Calculated properties

CsZnAs (P$\bar{6}$m2) by DFT-HSE06 (remark: without LO-TO splitting) => highest optical phonon frequency at Γ 231 cm⁻¹
VTiSiC$_{3}$ (P3m1), +3.6% shear strain between [11-20] and [1-100] by DFT-r2SCAN (remark: without LO-TO splitting) => highest optical phonon frequency at Γ 792 cm⁻¹
CaYZn$_{2}$Ge$_{2}$ (P$\bar{3}$m1) by DFT-r2SCAN (remark: without LO-TO splitting) => highest optical phonon frequency at Γ 259 cm⁻¹
CdZn$_{3}$S$_{3}$Te (P3m1), +1.5% uniaxial strain along [1-100] by DFT-HSE06 (remark: without LO-TO splitting) => highest optical phonon frequency at Γ 330 cm⁻¹
MoTa$_{2}$W$_{3}$ (Amm2) by EAM (force field) (remark: without LO-TO splitting) => highest optical phonon frequency at Γ 227 cm⁻¹
Ga$_{3}$BP$_{4}$ (Pmm2) by GFN1-xTB (tight binding) (remark: without LO-TO splitting) => highest optical phonon frequency at Γ 551 cm⁻¹
WC-type MoP, +1.2% shear strain between [11-20] and [0001] by PET-OMAD-S (machine-learned potential) (remark: without LO-TO splitting) => highest optical phonon frequency at Γ 410 cm⁻¹; vs expt.: unstrained MoP (P-6m2): highest zone-centre phonon 409 cm⁻¹ (single crystal, Raman at room temperature)
Rb$_{2}$CuAuC$_{4}$ (Pmmm) by DFT-PBEsol (remark: without LO-TO splitting) => highest optical phonon frequency at Γ 1999 cm⁻¹
rock-salt GaTe (Fm$\bar{3}$m), +2.25% shear strain between [001] and [110] by DFT-HSE06 (remark: without LO-TO splitting) => highest optical phonon frequency at Γ 79 cm⁻¹; vs expt.: unstrained GaTe (C2/m): highest zone-centre phonon 284 cm⁻¹ (Raman scattering)
ScAl$_{5}$N$_{6}$ (P$\bar{4}$m2) by PET-MAD-S 1.6 (machine-learned potential) (remark: without LO-TO splitting) => highest optical phonon frequency at Γ 836 cm⁻¹
K$_{2}$ThSb$_{2}$ (P$\bar{3}$m1) by DFT-HSE06 (remark: without LO-TO splitting) => highest optical phonon frequency at Γ 145 cm⁻¹
LuOs$_{2}$Al$_{2}$B (P4/mmm) by DFT-r2SCAN (remark: without LO-TO splitting) => highest optical phonon frequency at Γ 656 cm⁻¹
TiHf$_{3}$SSe$_{7}$ (P3m1) by r2SCAN+D3(BJ) (remark: without LO-TO splitting) => highest optical phonon frequency at Γ 313 cm⁻¹
RbKLi$_{2}$Se$_{2}$ (P4mm), -3% biaxial strain in the (110) plane by DFT-r2SCAN (remark: without LO-TO splitting) => highest optical phonon frequency at Γ 375 cm⁻¹
YCuInAl4 (P4/mmm) by DFT-PBEsol (remark: without LO-TO splitting) => highest optical phonon frequency at Γ 345 cm⁻¹
GePbCSn (Cc), at 5 GPa by DFT-PBEsol (remark: without LO-TO splitting) => highest optical phonon frequency at Γ 589 cm⁻¹
Nb2Se3Te (P-6m2) by r2SCAN+rVV10 (remark: without LO-TO splitting) => highest optical phonon frequency at Γ 290 cm⁻¹
TaRuIrRh (Pmmm) by PET-OMat-S (machine-learned potential) (remark: without LO-TO splitting) => highest optical phonon frequency at Γ 200 cm⁻¹
Sc$_{2}$GeSe (R$\bar{3}$m), +1.12% shear strain between [0001] and [1-100] by SevenNet-l3i5 (machine-learned potential) (remark: without LO-TO splitting) => highest optical phonon frequency at Γ 187 cm⁻¹
NaMgAuF$_{6}$ (P312) by DFT-HSE06 (remark: doubtful: the cells may be in different spin or electronic states, so their differences needn't come from the stated change; without LO-TO splitting) => highest optical phonon frequency at Γ 858 cm⁻¹
NaIn2I3 (Immm), -3% biaxial strain in the (010) plane by DFT (LDA) (remark: without LO-TO splitting) => highest optical phonon frequency at Γ 172 cm⁻¹
RbMgP$_{3}$O$_{6}$ (R3) by DFT-r2SCAN (remark: without LO-TO splitting) => highest optical phonon frequency at Γ 1087 cm⁻¹
In$_{5}$GaP$_{4}$Bi$_{2}$ (P3m1) by DFT-r2SCAN (remark: without LO-TO splitting) => highest optical phonon frequency at Γ 335 cm⁻¹
CaZn$_{7}$O$_{8}$ (P3m1), +2.25% biaxial strain in the (10-10) plane by DFT-PBEsol (remark: without LO-TO splitting) => highest optical phonon frequency at Γ 536 cm⁻¹